First-principles data

As measured, unstrained CdS (P63mc) has a band gap of 2.42 eV.
Task: estimate the HSE06 hybrid DFT result for hexagonal CdS (under +4.5% shear between [0001] and [11-20]).
Answer: calculated band-gap energy 2.13 eV

Q: What does HSE06 hybrid DFT give for trigonal ordered HfS₁.₅Te₀.₅ [P3m1] (remark: doubtful: it includes the strain energy of another functional's geometry)?
A: The E_form is -1.53 eV/atom.

Task: estimate the r2SCANh result for K2NiF4-type Ba₂SnO₄.
Answer: calculated smallest valence-to-conduction band gap at the same k-point 4.685 eV and median of the energy distribution of optical transitions 10.11 eV

Task: estimate the HSE06 hybrid DFT result for tetragonal Co₃Al₄ intermetallic [I4/mmm].
Answer: density of states within about 0.2 eV of the Fermi energy 0.117 states/eV per atom, near-EF spin polarization 14.21 % and largest local spin magnetic moment μ_spin 1.746 μ_B